{"formula": "Rb2LiLuCl6", "sg": "No. 166", "xc": "WC", "mh* (harmonic average over directions) [m_0]": 1.652}
{"formula": "ordered PtNi3Ge0.5Si3.5", "sg": "No. 6", "case": "(001)-plane biaxial strain: -3%, cell clamped out of plane", "xc": "SevenNet-0 (machine-learned potential)", "E_strained − E_unstrained [meV atom⁻¹]": 27.49, "mean in-plane stress σ∥ (positive = tensile) [GPa]": -12.10}
{"formula": "CoNi3GeSi3", "sg": "Pm", "xc": "PBEsol", "electronic density of states near the Fermi level (within about 0.2 eV) [states/eV per atom]": 0.291}
{"formula": "HgZn5S4Se2", "sg": "No. 8", "case": "under biaxial strain of +1% in the (001) plane", "xc": "r2SCAN", "maximum distance from Hg to its first-shell neighbors [Å]": 2.634, "lattice strain perpendicular to the (001) planes [%]": -0.638}
{"formula": "Ga2Al2AsSb3", "sg": "R3m", "xc": "PBEsol", "bulk elastic modulus [GPa]": 55}
{"formula": "B2NP", "sg": "No. 160", "xc": "PBEsol0", "theoretical energy band gap [eV]": 1.8}
{"formula": "NiCu2Al", "sg": "No. 216", "case": "at p = 1.5 GPa", "xc": "rVV10", "remark": "without LO-TO splitting", "top zone-centre optical mode [1/cm]": 302}
{"formula": "ordered ThNBr0.5Cl0.5", "sg": "No. 11", "case": "under biaxial strain of -3% in the (001) plane", "xc": "r2SCAN", "E_strained − E_unstrained [meV atom⁻¹]": 16.39, "mean in-plane stress σ∥ (positive = tensile) [GPa]": -4.516}
{"formula": "Fe2O3", "sg": "No. 167", "case": "under biaxial strain of +1% in the (10-10) plane", "xc": "MACE-MPA-0 (machine-learned potential)", "V/N [Å³ per atom]": 11, "measured": "unstrained Fe2O3 (C2/c): volume = 10.07 Å³/atom (293 K, diffraction)"}
{"formula": "ordered Si0.5Ge0.25Sn0.25", "sg": "No. 115", "case": "[110] axis strained uniaxially by +0.8%", "xc": "PET-OMAD-S (machine-learned potential)", "V/N [Å³ per atom]": 24}
{"formula": "Hf2Si2PI", "sg": "P4mm", "case": "+2% uniaxial strain along [001], other dimensions held", "xc": "PBEsol", "E_strained − E_unstrained [meV atom⁻¹]": 1.732, "σ_uniaxial (tensile > 0) [GPa]": 1.404}
{"formula": "ordered In0.5GaAl0.5O3", "sg": "No. 146", "case": "under biaxial strain of +0.5% in the (0001) plane", "xc": "MACE-MPA-0 (machine-learned potential)", "V/N [Å³ per atom]": 10}